Relaxed structures from a DFT study of interstitial Ag in ZrSiO4 (I41/amd)

They can include metastable forms and reference structures, such as a clean host or a free molecule. Learned potentials proposed many of the starting structures, and made any amorphous part.

A periodic cell (AgO168Si42Zr42, charge +1), relaxed in r2SCAN:
253
Lattice="-13.2452 0 5.988 -6.6226 -13.2452 0 3.3113 3.3113 14.9701" pbc="T T T"
O -4.536 -8.267 0.329
Si -3.311 -4.956 0.744
O -6.724 -10.269 1.121
O -6.896 -12.686 1.182
O -9.949 -12.801 1.812
O -3.309 -6.174 1.819
O -3.309 -3.736 1.816
Si -6.803 -11.403 2.243
Si -6.622 -4.935 2.25
Zr -3.335 -1.645 2.241
O -1.219 -1.679 2.643
O -7.85 -8.255 2.675
O -5.409 -8.26 2.674
O -5.408 -1.639 2.671
O -12.053 -11.587 3.314
O -5.518 -11.322 3.305
O -7.841 -4.944 3.319
O -5.4 -4.948 3.317
O -7.935 -11.485 3.367
Si -6.63 -8.254 3.747
Zr -9.932 -4.97 3.738
Zr -3.31 -4.953 3.742
Si -6.627 -1.649 3.743
Zr -9.991 -11.579 3.755
O -9.959 -9.495 4.167
O -9.946 -7.057 4.169
O -3.316 -7.041 4.166
O -9.955 -2.879 4.169
O -3.295 -2.864 4.163
O -3.305 -0.429 4.159
O 0.044 -0.439 4.733
O -13.241 -9.503 4.811
O -6.65 -9.462 4.84
O -13.251 -7.07 4.814
O -6.622 -7.036 4.817
O -6.603 -2.869 4.813
O -6.63 -0.433 4.821
Zr -13.246 -11.585 5.23
Zr -6.65 -11.558 5.247
Si -9.945 -8.278 5.241
Zr -13.252 -5.001 5.224
Zr -6.616 -4.959 5.241
Si -3.292 -1.645 5.235
Si -9.935 -1.671 5.252
O -15.322 -11.495 5.61
O -17.781 -11.624 5.746
O -11.164 -11.597 5.672
O -8.724 -11.6 5.679
O -11.159 -4.98 5.67
O -8.713 -4.992 5.657
O -4.528 -4.958 5.664
O -2.092 -4.975 5.666
O -15.345 -8.284 6.31
O -11.163 -8.288 6.315
O -8.725 -8.281 6.313
O -4.537 -8.263 6.314
O -11.147 -1.678 6.345
O -8.693 -1.739 6.307
O -4.512 -1.652 6.305
O -2.074 -1.628 6.307
Si -9.941 -11.6 6.745
Si -16.48 -11.547 6.727
Zr -13.25 -8.291 6.74
Zr -6.633 -8.265 6.74
Si -9.929 -5.024 6.724
Si -3.311 -4.966 6.738
Zr -13.32 -1.75 6.7
Zr -6.576 -1.659 6.724
O -13.287 -3.793 7.124
O 0.016 0.436 7.136
O -13.248 -10.379 7.164
O -6.615 -10.375 7.154
O -13.243 -6.21 7.162
O -6.625 -6.182 7.162
O -6.614 -3.746 7.161
O -6.632 0.43 7.17
O -16.536 -10.362 7.835
O -9.938 -10.38 7.812
O -9.939 -6.224 7.81
O -3.317 -6.183 7.814
O -9.895 -3.814 7.812
O -3.3 -3.743 7.806
O -9.597 0.449 7.759
O -3.314 0.428 7.813
Si -13.226 -11.593 8.238
Zr -9.94 -8.302 8.235
Zr -3.318 -8.272 8.239
Zr -16.564 -8.248 8.232
Si -13.247 -4.991 8.232
Si -6.619 -4.966 8.236
Zr -9.773 -1.813 8.236
Zr -3.281 -1.656 8.235
Ag -11.652 0.056 8.221
Si 0.008 1.647 8.225
O -14.472 -8.285 8.662
O -12.031 -8.296 8.661
O -7.847 -8.284 8.658
O -5.406 -8.278 8.658
O -12.029 -1.996 8.709
O -7.771 -1.692 8.656
O -5.36 -1.651 8.657
O -1.198 -1.652 8.653
O -14.424 -11.55 9.345
O -12.006 -11.599 9.306
O -14.464 -4.972 9.305
O -12.023 -4.966 9.299
O -7.84 -4.973 9.308
O -5.4 -4.964 9.306
O -1.213 1.644 9.295
O 1.225 1.649 9.301
Si -13.25 -8.287 9.733
Si -6.626 -8.281 9.729
Zr -9.929 -5.01 9.744
Zr -3.31 -4.962 9.73
Si -13.279 -1.741 9.742
Si -6.56 -1.66 9.743
Si 0.02 -1.655 9.728
Zr -3.299 1.648 9.73
Zr -16.466 -11.513 9.767
O -9.911 -0.441 10.122
O -16.542 -9.47 10.168
O -9.936 -9.51 10.159
O -9.943 -7.075 10.158
O -3.307 -7.056 10.164
O -9.843 -2.895 10.161
O -3.297 -2.872 10.154
O -3.292 -0.435 10.156
O -13.244 -9.5 10.814
O -6.624 -9.501 10.8
O -13.249 -7.065 10.802
O -6.624 -7.061 10.803
O -6.591 -2.875 10.81
O -6.603 -0.431 10.798
O 0.017 -0.435 10.798
O -13.331 -2.901 10.858
Si -9.943 -8.292 11.231
Si -3.31 -8.278 11.232
Si -16.559 -8.246 11.239
Zr -13.251 -4.989 11.241
Zr -6.621 -4.97 11.228
Si -9.911 -1.653 11.214
Si -3.3 -1.654 11.228
Zr -6.59 1.661 11.243
Zr 0.002 1.656 11.222
O -17.765 -11.59 11.612
O -11.152 -4.962 11.646
O -4.533 -4.954 11.647
O -2.092 -4.945 11.643
O -2.084 1.66 11.65
O -15.334 -11.572 11.655
O -8.714 -4.986 11.653
O -4.519 1.656 11.653
O 2.092 1.673 11.658
O -15.34 -8.26 12.307
O -11.163 -8.282 12.302
O -8.723 -8.28 12.299
O -4.532 -8.282 12.303
O -11.147 -1.672 12.266
O -8.702 -1.631 12.297
O -4.522 -1.644 12.298
O -2.083 -1.65 12.301
Si -16.57 -11.586 12.72
Zr -13.25 -8.282 12.731
Zr -6.639 -8.272 12.719
Si -9.935 -4.966 12.724
Si -3.31 -4.946 12.713
Zr -13.231 -1.664 12.727
Zr -6.611 -1.655 12.728
Zr 0.002 -1.658 12.72
Si -3.301 1.664 12.724
O -6.633 -10.366 13.146
O -6.628 -6.178 13.144
O -6.633 -3.741 13.145
O -0.012 0.436 13.141
O -13.245 -10.371 13.155
O -13.243 -6.19 13.152
O -13.234 -3.751 13.163
O -6.623 0.439 13.15
O -16.573 -10.366 13.791
O -9.937 -10.363 13.794
O -9.945 -6.183 13.797
O -3.304 -6.167 13.776
O -9.93 -3.741 13.789
O -3.312 -3.725 13.788
O -9.944 0.437 13.785
O -3.309 0.446 13.795
Zr -9.947 -8.272 14.219
Zr -3.348 -8.242 14.209
Si -13.242 -4.972 14.228
Si -6.631 -4.959 14.218
Zr -9.922 -1.654 14.214
Zr -3.307 -1.632 14.217
Si -6.629 1.655 14.228
Si -0.029 1.656 14.208
O -14.473 -8.286 14.65
O -7.867 -8.275 14.64
O -5.441 -8.246 14.616
O -12.011 -1.651 14.636
O -7.838 -1.651 14.646
O -5.4 -1.647 14.646
O -1.221 -1.646 14.645
O -12.036 -8.282 14.653
O -14.464 -4.974 15.296
O -12.025 -4.975 15.3
O -7.849 -4.961 15.291
O -5.41 -4.941 15.288
O 1.195 1.639 15.281
O -7.851 1.654 15.296
O -5.411 1.657 15.301
O -1.234 1.663 15.292
Si -13.256 -8.283 15.724
Si -6.647 -8.269 15.709
Zr -9.936 -4.963 15.717
Zr -3.321 -4.897 15.7
Si -6.62 -1.65 15.719
Zr -9.936 1.66 15.719
Zr -3.324 1.669 15.715
O -16.554 -9.497 16.147
O -9.945 -9.494 16.138
O -9.944 -7.052 16.139
O -9.931 -2.869 16.136
O -3.313 -2.84 16.144
O -9.929 -0.428 16.142
O -3.311 -0.41 16.144
O -13.26 -9.501 16.802
O -13.261 -7.064 16.797
O -6.641 -7.05 16.783
O -13.234 -2.876 16.786
O -6.622 -2.868 16.793
O -6.625 -0.43 16.791
Si -9.956 -8.274 17.204
Zr -13.249 -4.967 17.214
Zr -6.63 -4.96 17.213
Si -9.93 -1.652 17.21
Zr -6.626 1.655 17.225
O -11.16 -4.973 17.642
O -8.72 -4.963 17.634
O -4.539 1.66 17.648
O -8.714 1.67 17.654
O -15.346 -8.286 18.311
O -11.171 -8.283 18.273
O -11.15 -1.659 18.284
O -8.715 -1.655 18.289
Zr -13.252 -8.276 18.71
Si -9.937 -4.975 18.707
Si -9.936 1.671 18.719
O -13.279 -6.186 19.138
O -13.247 -3.746 19.134
O -6.61 2.879 19.172
O -9.951 0.434 19.783
O -9.934 2.867 19.826
Si -13.254 -4.964 20.207
O -12.029 -1.66 20.625

A periodic cell (AgO168Si42Zr42, charge +3), relaxed in r2SCAN with forces of up to 0.13 eV/Å left:
253
Lattice="-13.2452 0 5.988 -6.6226 -13.2452 0 3.3113 3.3113 14.9701" pbc="T T T"
O -4.532 -8.262 0.321
Si -3.311 -5.026 0.734
O -6.502 -10.287 1.087
O -6.6 -12.775 1.316
O -9.921 -12.808 1.837
O -3.305 -6.218 1.83
O -3.331 -3.798 1.808
Si -6.439 -11.391 2.203
Si -6.619 -4.934 2.247
Zr -3.49 -1.807 2.204
O -7.846 -8.278 2.667
O -5.405 -8.269 2.674
O -5.455 -1.643 2.663
O -1.189 -1.929 2.775
Ag -1.388 0.001 3.004
O -7.813 -11.315 3.218
O -12.082 -11.596 3.32
O -5.397 -4.954 3.317
O -7.837 -4.943 3.317
Si -6.627 -8.247 3.74
Zr -9.931 -4.94 3.74
Si -6.676 -1.646 3.748
Zr -10.116 -11.436 3.783
Zr -3.312 -5.019 3.761
O -3.37 -2.885 4.145
O -9.953 -9.447 4.179
O -3.311 -7.081 4.172
O -9.932 -7.026 4.161
O -9.926 -2.865 4.165
O -3.312 -0.437 4.153
O 0.027 -0.467 4.662
O -13.238 -9.515 4.812
O -6.633 -9.479 4.819
O -13.243 -7.078 4.815
O -6.626 -7.041 4.82
O -6.629 -2.864 4.812
O -6.631 -0.424 4.809
Zr -13.243 -5.012 5.223
Zr -6.625 -4.955 5.242
Si -3.303 -1.683 5.237
Si -9.909 -1.645 5.228
Zr -13.305 -11.59 5.261
Zr -6.548 -11.496 5.322
Si -9.935 -8.219 5.255
O -8.711 -11.601 5.589
O -17.816 -11.63 5.679
O -15.366 -11.599 5.665
O -11.161 -11.558 5.665
O -11.159 -4.956 5.671
O -8.715 -4.959 5.662
O -4.527 -4.975 5.661
O -2.089 -4.969 5.662
O -15.337 -8.3 6.311
O -11.154 -8.257 6.317
O -8.707 -8.256 6.309
O -4.541 -8.293 6.308
O -11.136 -1.652 6.294
O -2.046 -1.68 6.259
O -8.698 -1.647 6.311
O -4.514 -1.643 6.303
Si -16.579 -11.61 6.738
Si -9.903 -11.593 6.717
Zr -13.247 -8.292 6.739
Si -9.932 -4.966 6.737
Si -3.31 -4.968 6.738
Zr -13.177 -1.748 6.657
Zr -6.6 -1.658 6.735
Zr -6.623 -8.236 6.758
O 0.003 0.435 7.12
O -13.255 -10.382 7.157
O -6.611 -10.379 7.164
O -13.25 -6.205 7.156
O -6.626 -6.172 7.162
O -13.255 -3.766 7.16
O -6.617 -3.738 7.158
O -6.619 0.432 7.153
O -16.574 -10.39 7.807
O -9.892 -10.373 7.784
O -9.931 -6.187 7.81
O -3.312 -6.187 7.806
O -9.923 -3.744 7.808
O -3.303 -3.738 7.8
O -9.951 0.422 7.816
O -3.279 0.425 7.773
Si -13.221 -11.599 8.231
Zr -16.556 -8.304 8.231
Zr -9.933 -8.28 8.238
Zr -3.314 -8.278 8.23
Si -13.247 -5 8.237
Si -6.622 -4.954 8.236
Zr -9.867 -1.671 8.233
Zr -3.305 -1.655 8.239
Si 0.008 1.632 8.237
O -11.987 -1.762 8.603
O -14.468 -8.301 8.657
O -12.027 -8.304 8.654
O -7.839 -8.28 8.655
O -5.409 -8.276 8.656
O -7.815 -1.657 8.656
O -5.385 -1.653 8.651
O -1.206 -1.654 8.659
O -14.441 -11.606 9.303
O -11.999 -11.598 9.291
O -14.466 -4.966 9.31
O -12.027 -4.981 9.304
O -7.843 -4.96 9.305
O -5.402 -4.962 9.302
O -1.21 1.634 9.3
O 1.225 1.632 9.302
O -18.611 -11.491 9.361
Zr -16.488 -11.598 9.741
Zr -9.915 -11.587 9.719
Si -13.245 -8.316 9.725
Si -6.625 -8.284 9.734
Zr -9.929 -4.978 9.735
Zr -3.313 -4.962 9.727
Si -6.596 -1.66 9.733
Si -13.058 -1.86 9.773
Si 0.006 -1.658 9.75
O -9.929 -9.504 10.149
O -3.324 -7.054 10.149
O -3.301 -2.863 10.146
O -9.938 -0.442 10.149
O -3.301 -0.43 10.141
O -16.55 -9.517 10.159
O -9.935 -7.066 10.152
O -9.94 -2.877 10.16
O -13.245 -9.528 10.801
O -6.625 -9.505 10.807
O -13.248 -7.096 10.8
O -6.627 -7.065 10.808
O -6.614 -2.877 10.801
O -6.609 -0.44 10.799
O 0.007 -0.437 10.816
O -13.115 -2.959 10.894
Si -16.558 -8.3 11.233
Si -9.938 -8.286 11.224
Si -3.332 -8.275 11.208
Zr -6.622 -4.968 11.222
Si -9.929 -1.656 11.233
Si -3.303 -1.645 11.223
Zr -6.591 1.639 11.233
Zr 0.007 1.651 11.238
Zr -13.235 -5.055 11.254
O -4.536 -4.945 11.637
O -2.093 -4.945 11.644
O -4.515 1.659 11.642
O -17.754 -11.602 11.674
O -15.319 -11.604 11.651
O -11.152 -4.997 11.658
O -8.712 -4.967 11.652
O -2.074 1.662 11.655
O 2.089 1.671 11.661
O -15.339 -8.29 12.301
O -11.157 -8.284 12.299
O -8.719 -8.282 12.301
O -4.541 -8.279 12.301
O -8.716 -1.659 12.305
O -11.172 -1.623 12.287
O -4.524 -1.645 12.293
O -2.086 -1.638 12.298
Zr -13.25 -8.314 12.727
Zr -6.642 -8.279 12.718
Si -9.929 -4.97 12.726
Si -3.317 -4.937 12.703
Zr -6.615 -1.663 12.721
Zr 0.004 -1.662 12.726
Si -9.901 1.647 12.741
Si -3.3 1.666 12.715
Zr -13.233 -1.711 12.8
O -13.248 -10.385 13.147
O -6.617 -3.751 13.145
O -6.623 0.426 13.146
O -6.598 -10.361 13.18
O -13.245 -6.213 13.155
O -6.623 -6.198 13.156
O -13.25 -3.774 13.185
O 0.037 0.436 13.174
O -16.545 -10.374 13.799
O -9.934 -10.366 13.796
O -9.922 -6.186 13.803
O -3.324 -6.163 13.762
O -9.948 -3.743 13.791
O -3.315 -3.725 13.789
O -9.916 0.427 13.805
O -3.316 0.451 13.793
Zr -9.947 -8.271 14.213
Zr -3.324 -8.226 14.152
Si -13.248 -5.002 14.243
Si -6.623 -4.968 14.217
Zr -9.915 -1.656 14.232
Zr -3.311 -1.628 14.206
Si -6.641 1.643 14.217
Si 0.028 1.658 14.238
O -14.472 -8.286 14.642
O -12.031 -8.289 14.648
O -7.836 -1.656 14.644
O -1.22 -1.681 14.641
O -5.394 -1.644 14.643
O -7.842 -8.298 14.655
O -5.375 -8.251 14.695
O -12.026 -1.659 14.653
O -14.469 -4.993 15.305
O -12.025 -4.992 15.306
O -7.84 -4.951 15.294
O -5.403 -4.969 15.295
O -7.854 1.649 15.294
O -1.225 1.63 15.293
O -5.42 1.654 15.288
O 1.221 1.664 15.367
Si -13.257 -8.282 15.715
Si -6.63 -8.25 15.718
Zr -9.939 -4.963 15.717
Zr -3.306 -4.883 15.692
Si -6.616 -1.637 15.712
Zr -9.938 1.655 15.719
Zr -3.367 1.667 15.687
O -16.572 -9.498 16.137
O -9.951 -9.502 16.145
O -9.948 -7.059 16.142
O -9.93 -2.876 16.142
O -3.312 -2.84 16.142
O -3.301 -0.405 16.142
O -9.931 -0.434 16.15
O -13.261 -9.499 16.79
O -13.258 -7.067 16.793
O -6.692 -7.049 16.811
O -13.243 -2.881 16.798
O -6.61 -2.856 16.785
O -6.626 -0.423 16.788
Si -9.993 -8.277 17.203
Zr -13.249 -4.973 17.221
Zr -6.628 -4.914 17.198
Si -9.931 -1.657 17.216
Zr -6.647 1.662 17.21
O -11.153 -4.98 17.642
O -8.709 -4.97 17.64
O -4.563 1.666 17.633
O -8.72 1.677 17.651
O -15.364 -8.278 18.283
O -11.188 -8.278 18.292
O -11.146 -1.663 18.295
O -8.713 -1.661 18.292
Zr -13.27 -8.28 18.699
Si -9.933 -4.983 18.708
Si -9.94 1.675 18.713
O -13.266 -6.2 19.143
O -13.235 -3.754 19.137
O -6.618 2.886 19.135
O -9.927 0.441 19.786
O -9.942 2.874 19.826
Si -13.245 -4.974 20.208
O -12.017 -1.681 20.639

A periodic cell (AgO168Si42Zr42, charge -1), relaxed in r2SCAN with forces of up to 0.11 eV/Å left:
253
Lattice="-13.2452 0 5.988 -6.6226 -13.2452 0 3.3113 3.3113 14.9701" pbc="T T T"
O -4.511 -8.247 0.328
Si -3.31 -4.94 0.751
O -8.004 -12.321 1.07
O -6.631 -10.285 1.197
O -3.299 -6.163 1.821
O -3.32 -3.731 1.832
O -10.175 -12.826 1.892
Si -6.824 -11.623 2.167
Si -6.62 -4.958 2.247
Zr -3.368 -1.609 2.269
O -7.835 -8.248 2.673
O -5.385 -8.238 2.684
O -5.434 -1.688 2.685
O -1.218 -1.669 2.657
O -5.467 -11.465 3.347
O -7.839 -4.961 3.32
O -5.401 -4.954 3.321
O -12.044 -11.547 3.356
O -7.864 -11.544 3.44
Zr -9.949 -11.593 3.75
Si -6.614 -8.259 3.744
Zr -9.927 -4.987 3.733
Zr -3.31 -4.946 3.742
Si -6.648 -1.659 3.755
O -9.944 -9.499 4.173
O -9.934 -7.061 4.17
O -3.294 -7.035 4.178
O -9.92 -2.887 4.156
O -3.313 -2.871 4.18
O -3.312 -0.437 4.2
O -13.231 -9.494 4.822
O -6.624 -9.456 4.84
O -13.235 -7.066 4.807
O -6.617 -7.036 4.816
O -6.64 -2.875 4.828
O 0.023 -0.452 4.792
O -6.621 -0.438 4.823
Zr -13.205 -11.585 5.232
Zr -6.623 -11.57 5.21
Si -9.933 -8.28 5.241
Zr -13.244 -5.007 5.227
Zr -6.616 -4.966 5.245
Si -9.921 -1.686 5.243
Si -3.305 -1.66 5.258
O -15.244 -11.517 5.641
O -17.658 -11.431 5.639
O -11.147 -11.59 5.688
O -8.709 -11.593 5.704
O -11.152 -4.972 5.67
O -8.71 -4.978 5.665
O -4.526 -4.956 5.671
O -2.088 -4.958 5.67
O -15.322 -8.265 6.31
O -11.15 -8.283 6.319
O -8.715 -8.277 6.315
O -4.517 -8.255 6.321
O -11.147 -1.767 6.313
O -8.706 -1.683 6.324
O -4.527 -1.664 6.326
O -2.087 -1.655 6.328
Si -16.43 -11.472 6.718
Zr -13.237 -8.3 6.743
Zr -6.615 -8.276 6.733
Si -9.927 -4.99 6.735
Si -3.306 -4.961 6.742
Zr -13.432 -1.809 6.696
Zr -6.606 -1.651 6.742
Si -9.926 -11.594 6.757
O -13.244 -3.817 7.147
O -13.233 -10.373 7.178
O -6.617 -10.363 7.165
O -13.237 -6.224 7.165
O -6.616 -6.181 7.162
O -6.616 -3.742 7.167
Ag -11.933 0.192 7.193
O -6.62 0.431 7.178
O 0.009 0.43 7.159
O -9.939 -10.373 7.828
O -16.494 -10.315 7.837
O -9.935 -6.203 7.812
O -3.301 -6.18 7.814
O -9.898 -3.78 7.822
O -3.303 -3.744 7.817
O -3.32 0.431 7.827
O -9.772 0.493 7.771
Si -13.25 -11.593 8.25
Zr -9.923 -8.288 8.239
Zr -3.289 -8.274 8.238
Zr -16.552 -8.237 8.247
Si -13.236 -5.016 8.245
Si -6.612 -4.965 8.235
Zr -3.297 -1.655 8.246
Si -0.004 1.654 8.224
Zr -9.882 -1.733 8.255
O -7.833 -8.273 8.644
O -14.456 -8.272 8.669
O -12.015 -8.285 8.671
O -5.386 -8.274 8.657
O -11.979 -1.839 8.706
O -7.821 -1.664 8.667
O -5.389 -1.651 8.665
O -1.21 -1.651 8.662
O -14.467 -11.572 9.325
O -12.026 -11.591 9.316
O -14.459 -4.98 9.307
O -12.016 -4.985 9.31
O -7.835 -4.963 9.303
O -5.392 -4.96 9.303
O -1.225 1.647 9.3
O 1.217 1.657 9.297
Zr -16.608 -11.547 9.742
Si -13.237 -8.277 9.742
Si -6.614 -8.277 9.718
Zr -9.925 -4.983 9.742
Zr -3.302 -4.971 9.735
Si -13.233 -1.686 9.722
Si -6.601 -1.646 9.739
Si 0.012 -1.648 9.728
Zr -3.316 1.657 9.74
O -9.953 -0.437 10.121
O -16.547 -9.472 10.175
O -9.923 -9.498 10.166
O -9.92 -7.062 10.164
O -3.271 -7.061 10.154
O -9.883 -2.879 10.162
O -3.307 -2.871 10.16
O -3.306 -0.433 10.164
O -13.237 -9.493 10.816
O -6.639 -9.503 10.774
O -13.235 -7.055 10.81
O -6.63 -7.046 10.775
O -13.285 -2.889 10.818
O -6.612 -2.862 10.808
O -6.615 -0.424 10.803
O 0.011 -0.429 10.799
Zr -13.256 -11.578 11.229
Si -16.54 -8.252 11.242
Si -9.937 -8.28 11.24
Si -3.279 -8.291 11.224
Zr -13.245 -4.969 11.241
Zr -6.627 -4.95 11.22
Si -3.308 -1.653 11.234
Si -9.927 -1.641 11.217
Zr -0.011 1.675 11.216
O -8.73 -4.941 11.629
O -2.081 -4.94 11.641
O 2.078 1.657 11.632
O -17.773 -11.593 11.655
O -15.346 -11.589 11.65
O -11.155 -4.97 11.661
O -4.525 -4.966 11.654
O -4.542 1.663 11.655
O -2.103 1.664 11.658
O -4.537 -8.317 12.228
O -15.32 -8.262 12.312
O -11.149 -8.275 12.307
O -8.721 -8.275 12.316
O -11.146 -1.664 12.288
O -8.711 -1.622 12.294
O -4.53 -1.646 12.301
O -2.087 -1.648 12.301
Zr -13.213 -8.274 12.745
Zr -6.637 -8.223 12.703
Si -9.927 -4.968 12.726
Si -3.297 -4.944 12.718
Zr -13.239 -1.646 12.716
Zr -6.617 -1.64 12.729
Zr -0.001 -1.644 12.72
Si -9.936 1.656 12.728
Si -3.327 1.663 12.729
O -6.615 -10.359 13.144
O -6.755 -6.095 13.058
O -0.041 0.444 13.133
O -13.258 -10.366 13.16
O -13.238 -6.179 13.155
O -13.233 -3.74 13.157
O -6.618 -3.702 13.159
O -6.638 0.445 13.155
O -16.555 -10.367 13.794
O -9.951 -10.366 13.803
O -9.904 -6.186 13.8
O -3.255 -6.155 13.787
O -9.92 -3.745 13.795
O -3.304 -3.72 13.783
O -9.936 0.438 13.801
O -3.337 0.44 13.795
Si -13.233 -4.96 14.226
Si -6.632 -4.95 14.203
Zr -9.929 -1.653 14.219
Zr -3.311 -1.645 14.227
Si -6.641 1.66 14.231
Si -0.085 1.663 14.201
Zr -9.818 -8.287 14.259
Zr -3.451 -8.224 14.253
O -5.492 -7.8 14.361
O -14.431 -8.276 14.647
O -12.014 -1.653 14.643
O -1.218 -1.635 14.649
O -7.728 -8.376 14.689
O -11.98 -8.278 14.661
O -7.843 -1.651 14.65
O -5.403 -1.638 14.651
O -14.453 -4.959 15.296
O -12.011 -4.965 15.295
O -7.83 -4.968 15.3
O -5.398 -4.962 15.261
O -1.293 1.648 15.276
O 1.108 1.612 15.302
O -7.858 1.651 15.307
O -5.424 1.656 15.304
Si -6.335 -8.354 15.734
Si -13.209 -8.28 15.721
Zr -9.916 -4.97 15.719
Zr -3.299 -4.963 15.711
Si -6.623 -1.66 15.723
Zr -9.948 1.661 15.719
Zr -3.344 1.663 15.727
O -16.514 -9.501 16.123
O -9.889 -7.061 16.144
O -9.923 -2.875 16.138
O -3.305 -2.86 16.141
O -9.929 -0.433 16.149
O -3.323 -0.425 16.148
O -9.92 -9.503 16.164
O -13.241 -9.501 16.797
O -13.236 -7.054 16.79
O -6.519 -7.093 16.808
O -13.235 -2.868 16.788
O -6.613 -2.884 16.79
O -6.634 -0.437 16.794
Si -9.92 -8.275 17.223
Zr -13.232 -4.96 17.215
Zr -6.6 -5.016 17.203
Si -9.931 -1.658 17.213
Zr -6.644 1.663 17.227
O -11.135 -4.968 17.634
O -8.697 -4.975 17.638
O -8.731 1.677 17.677
O -4.558 1.665 17.657
O -15.328 -8.3 18.304
O -11.154 -8.277 18.272
O -11.153 -1.673 18.282
O -8.714 -1.661 18.291
Zr -13.244 -8.255 18.711
Si -9.917 -4.976 18.707
Si -9.975 1.671 18.721
O -13.215 -6.149 19.116
O -13.236 -3.723 19.138
O -6.63 2.88 19.182
O -9.995 0.409 19.757
O -10.054 2.859 19.828
Si -13.232 -4.944 20.208
O -12.023 -1.639 20.635
